Simulation summary

With r²SCAN+rVV10, we obtain for Sn(OH)Br (P21/c) a formation energy of -1.04 eV/atom.

With r²SCAN+rVV10, we obtain for LiScGeS4 (Pnma) a density of 2.90 g/cm³, an energy above competing phases of 14 meV/atom and a cohesive energy of 4.48 eV/atom.

With r²SCAN+U, we obtain for Na2Ti7V2TcO22 (R-3) a calculated least direct gap of 0.73 eV.

With r²SCAN+rVV10, we obtain for ZrIrS4 (Pm) a volume of 19.4 Å³/atom.

With DD-r²SCANH with spin-orbit coupling, we obtain for Si3As2 (P63/mmc) an excess of the least direct gap over the band gap by DD-r2SCANH of 0.00 eV.

With DFT (r2SCAN), we obtain for Ba2V5SbAs4 (I4/m) a density of 5.38 g/cm³, an energy above competing phases of 115 meV/atom, a cohesive energy of 4.17 eV/atom and a states at Fermi level of 0.18 per eV per atom.

Calculations on Mo2SiO6 (P21) with DFT (r2SCAN) yield a net magnetic moment of 0.00 μB/atom.

With DFT (r2SCAN), we obtain for SrGa2Sn3 (Cmcm) a density of 5.62 g/cm³, an energy above competing phases of 91 meV/atom, a cohesive energy of 3.14 eV/atom and a states at Fermi level of 0.17 per eV per atom.

With r²SCAN+rVV10, we obtain for AuSb4P5 (P2/m) a density of 5.59 g/cm³, an energy above competing phases of 160 meV/atom, a cohesive energy of 3.15 eV/atom and a states at Fermi level of 0.12 per eV per atom.

Calculations on V7CrGa4N4 (P63mc) (double counting: following, bands: pbesol, kelvin: 600) with PBEsol+DMFT at 600 K, paramagnetic yield a paramagnet's gap by DMFT of 0.0 eV, a mass enhancement by DMFT of 1.66, an electronic heat capacity coefficient γ by DMFT, per formula unit of 58.0 mJ/(mol K²), a lasting local moment by DMFT of 1.56 μB and an instantaneous local moment by DMFT of 2.5 μB.

Calculations on CdAlSbSe (R3m) with HSE06, with r²SCAN's spin-orbit correction yield a calculated band gap in the cell of 1.08 eV.

Calculations on BiSnCl5 (P21) with r²SCAN+rVV10 yield a volume of 28.0 Å³/atom.

With r²SCAN+rVV10, we obtain for MoPt3P5 (P21/c) a net magnetic moment of 0.00 μB/atom.

Calculations on MgMnVO3 (P3m1) with hybrid DFT (HSE06) yield a calculated band gap of 2.42 eV.

With r²SCAN+U, we obtain for TiTaO4 (P-1) a density of 7.09 g/cm³ and an energy above competing phases of -45 meV/atom.

With r²SCAN+rVV10, we obtain for NaScTe2 (R-3m) a density of 4.71 g/cm³ and a cohesive energy of 4.00 eV/atom.

Calculations on LiMnTe2 (Fd-3m) with DFT (r2SCAN) yield a density of 5.49 g/cm³, an energy above competing phases of 45 meV/atom, a cohesive energy of 3.04 eV/atom and a states at Fermi level of 0.39 per eV per atom.

With DFT (PBEsol), we obtain for FeGa (Pm-3m) a bulk modulus of 200 GPa.

With DFT (r2SCAN), we obtain for NaFe2Al2H12 (P-4m2) a formation energy of 0.10 eV/atom.

Calculations on La2S5 (P42/mnm) with r²SCAN+rVV10 yield a density of 3.93 g/cm³ and a cohesive energy of 5.19 eV/atom.

Calculations on SrLuCuTe3 (Cmcm) with r²SCAN+rVV10 yield a shear modulus of 18 GPa and a Young's modulus of 47 GPa.

With DFT (r2SCAN), we obtain for CoRu2 (P-3m1) a formation energy of 0.08 eV/atom.

With DFT (r2SCAN), we obtain for Co6RhPd (Fm-3m) a bulk modulus of 202 GPa.

Calculations on MnRhAl2 (I4/mmm) (double counting: fixed, bands: r2scan, kelvin: 600) with r²SCAN+DMFT at 600 K with a fixed double counting yield a magnetic ions' share of the states at the poorer edge of the gap by DMFT, taken as 0 if there is no gap or a wide band sets it of 0.00 %.

With DFT (r2SCAN), we obtain for YGa3O6 (C2/c) a volume of 11.5 Å³/atom.

Calculations on Tl4SiO4 (I-4) with DFT (r2SCAN) yield a formation energy of -1.47 eV/atom.

With DFT (r2SCAN), we obtain for LuMoO3 (Immm) a volume of 12.7 Å³/atom.

Calculations on AgAu(OH)2 (P1) with r²SCAN+rVV10 yield a volume of 11.2 Å³/atom.

With DFT (r2SCAN), we obtain for Yb (Fm-3m) a volume of 35.1 Å³/atom. In the lab, it shows a volume of 41.28 Å³/atom (diffraction).

With r²SCAN+rVV10, we obtain for Cu3AsTe4 (P-43m) a formation energy of -0.03 eV/atom.

Calculations on Na4Mn2Sc3RhO10 (P-3m1) with DFT (r2SCAN) yield a density of 4.37 g/cm³, an energy above competing phases of 79 meV/atom, a cohesive energy of 5.36 eV/atom and a states at Fermi level of 0.14 per eV per atom.

Calculations on MoCoPt2 (C2/m) with DFT (r2SCAN) yield a density of 16.05 g/cm³, an energy above competing phases of 20 meV/atom, a cohesive energy of 5.70 eV/atom and a states at Fermi level of 0.70 per eV per atom.